r²SCAN+rVV10 run on B2 MgPd (remark: doubtful) finished: Fermi-surface average of v_F = 6.338 10⁵ m/s
DFT (LDA) run on tetragonal SrCaTiO4 (space group I4mm) finished: reciprocal of the direction-averaged inverse hole effective mass = 1.408 mₑ
AM05 run on L12 AuCu3 (space group Pm-3m), uniaxial strain ∥ [001]: +3%, transverse dimensions constant (remark: without LO-TO splitting) finished: ω_max(Γ) = 241 1/cm
PET-OMAD-S+D3(BJ) (machine-learned potential) run on ε-indium monoselenide (space group P-6m2), (0001) in-plane biaxial strain of -3% (remark: without LO-TO splitting) finished: ω_max(Γ) = 243 1/cm [experiment: unstrained InSe (P-6m2): highest zone-centre phonon 226 cm⁻¹ (Raman scattering)]
AM05 run on trigonal Cu2ZnSnO4 (space group P-3m1) finished: density of states N(E) averaged over approximately E_F ± 0.2 eV = 0.581 states/eV per atom, maximum atom-resolved spin moment = 0.000 Bohr magnetons
DFT-PBEsol run on MoSe2 (molybdenum diselenide), sheet, ε = +1% along the shortest lattice translation, zero transverse strain finished: softest optical mode frequency at q = 0 (negative if unstable) = 167.1 1/cm
PW91 run on cubic SiGa (space group Fm-3m) finished: density of states N(E) averaged over approximately E_F ± 0.2 eV = 0.403 states/eV per atom, Fermi-surface average of v_F = 13.72 10⁵ m/s
PBE+D3(BJ) run on orthorhombic Sn5CuO6 (space group Pmm2) finished: formation energy per atom = -1.19 eV per atom